First-principles data

compound; space group; case; theory; remark; result; experiment
Ho2 Pd1 Zn1; P4/mmm; -; PBEsol; -; net magnetic moment μ 1.79 μB per atom; -
Fe2 N1 Ni1 Zn1; P4/mmm; manganese-for-nickel substitution (MnNi), Mn doping level: 25%; r²SCAN; -; "density of states within about 0.4 eV of the Fermi energy 0.500 states/eV per atom; spin polarisation near the Fermi level -62.60 %; net magnetic moment of the simulation cell (spin only) 23.44 Bohr magnetons; maximum site-projected spin moment 3.164 Bohr magnetons"; -
Rh2 Ta1; -; (001) slab, ≈12 Å thick, Rh → Ir substitution at the outermost Rh sites; PBEsol; -; density of states within about 0.2 eV of the Fermi energy 0.521 states/eV per atom; -
Al2 P4 Sr3; C2/c; selenium-for-phosphorus substitution (SeP) (site 1 of 2), sublattice concentration 1/16; r²SCAN; -; "cell length a 13.22 Å; b-axis lattice constant 10.20 Å; c 6.687 Å; avg. dopant–NN distance (2 neighbors) 2.586 Å; relative change in mean atomic volume 0.418 %"; -
Hf9TaNb2O3; P-3m1; -; r²SCAN; doubtful: the cell and its end members may not have kept one structure; E_mix (ref. Hf₃NbO and Hf₃TaO, both Pm3̄m) -0.243 meV atom⁻¹; -
(001) Mn1 Si2 surface; I4/mmm; t_film = 11.0 Å; HISS; doubtful: it includes the strain energy of another functional's geometry; surface energy per unit area 1.37 J m-2; -
(112̄0) C2 Nb1 Ta2 W1 surface; P3m1; t_film = 6.2 Å; r²SCAN; -; "mean nearest-neighbour distance 2.101 Å; distance between the top and bottom atomic planes of the slab 4.680 Å; separation of the closest pair of atoms 2.038 Å"; -
Al8 Co3 Pt2 Rh1; Cm; -; SevenNet-l3i5 (machine-learned potential); -; formation energy per atom -0.74 eV/atom; -
Ga2AlTe3; C2/m; neutral Te vacancy (next to 3 Ga), 36-atom cell, from the pure elements; optB86b-vdW; doubtful: it includes the strain energy of another functional's geometry; E_form 2.21 eV; -
L21 TiCo₂Al; -; -; r2SCAN+rVV10; -; "density of states within about 0.4 eV of the Fermi energy 0.347 states/eV per atom; spin polarisation near the Fermi level 85.90 %; maximum site-projected spin moment 0.807 Bohr magnetons"; ordered moment 0.35 μB (for Co)
Au3 Bi1 In1 Sb1; P2₁/m; -; PBEsol; -; "density of states within about 0.4 eV of the Fermi energy 0.426 states/eV per atom; G_VRH 15.42 GPa; Young's modulus E in the Hill approximation 43.41 GPa; νH 0.408; polycrystalline longitudinal sound velocity 2.778 km/s; shear sound speed (polycrystalline) 1.095 km/s"; -
SnPt3S2Se6; Pm; sheet, 1 layer; MS-B86bl; doubtful; ionization energy 5.55 eV; -
Al2 Ni5 Zn1; Cmmm; neutral zinc vacancy (VZn), 32-atom supercell; HSE06; -; density of states within about 0.4 eV of the Fermi energy 0.306 states/eV per atom; -
Fe1 Nb1 O6 Sr2; P2₁/c; -; PBEsol; not the ground state; "G_VRH 58.03 GPa; Young's modulus E in the Hill approximation 154.2 GPa; maximum site-projected spin moment 3.835 Bohr magnetons; νH 0.329; polycrystalline longitudinal sound velocity 6.343 km/s; shear sound speed (polycrystalline) 3.203 km/s"; -
(112̄0) Al1 In3 P4 surface; R3̄m; t_film = 3.8 Å; MS-PBEl; -; electron affinity χ 4.46 eV; -
Ga2 Se1 Te1; P6̄m2; neutral tellurium vacancy (VTe), relative to the pure elements, supercell of 32 atoms; LDA; doubtful: it includes the strain energy of another functional's geometry; E_form 2.60 eV; -
S4 Sn1 Te1; C2/m; isolated sheet, number of layers: 2; HSE06+D3; -; ionization energy 6.21 eV; -
Bi3 S3 Sb1 Te3; Cm; neutral copper interstitial (Cuᵢ), 30-atom supercell; HSE06+D3(BJ); -; computed ε(lowest unoccupied) − ε(highest occupied) 0.000 eV; -
Al3 As5 In3 P1; P1; -; PET-OMAD-S+D3(BJ) (machine-learned potential); -; bulk modulus K 67 GPa; -
(100) Ba2 Ca1 S3 surface; Immm; t_film = 8.6 Å; PBEsol; -; computed lowest direct band-gap energy E_dir 2.185 eV; -
(311) L1₂-ordered Pt₃Ag surface; -; t_film = 4.8 Å; r²SCAN; -; electron work function 5.40 eV; -
MgAg2GaF7; Imma; Cl substituting for F (next to 1 Ga), 1 in 28; r2SCAN-L; doubtful: it includes the strain energy of another functional's geometry; substitutional energy 1.68 eV; -
Ag5 Ge2 O6; P3̄1m; neutral silver vacancy (VAg) (10-fold site), 39-atom supercell; HSE12s; -; density of states within about 0.4 eV of the Fermi energy 0.119 states/eV per atom; -
Ni6Sb; P4/mmm; Co substituting for Ni (site 2 of 3), 1 in 24; r²SCAN; -; "cell length a 3.494 Å; c 7.238 Å; avg. dopant–NN distance (12 neighbors) 2.462 Å; relative change in mean atomic volume 0.075 %"; -